DFT results

Task: estimate the PBE result for Y2Si (R-3m).
Answer: average volume per atom 29.8 Å³/atom

Task: estimate the MACE-MPA-0 (machine-learned potential) result for smithsonite (ZnCO3) (R-3c).
Answer: average volume per atom 9.9 Å³/atom
In experiments on it, the volume is 9.39 Å³/atom (diffraction).

Task: estimate the WC result for zincblende ZnSe (F-43m) (-2% axial strain in the [001] direction).
Answer: average volume per atom 22.2 Å³/atom
Experiment gives unstrained ZnSe (F-43m) a volume of 22.76 Å³/atom (diffraction).

Task: estimate the PBE result for YGa6 (Pm-3m).
Answer: average volume per atom 30.1 Å³/atom
When YGa6 (P4/nbm) is measured, the volume is 19.07 Å³/atom (diffraction).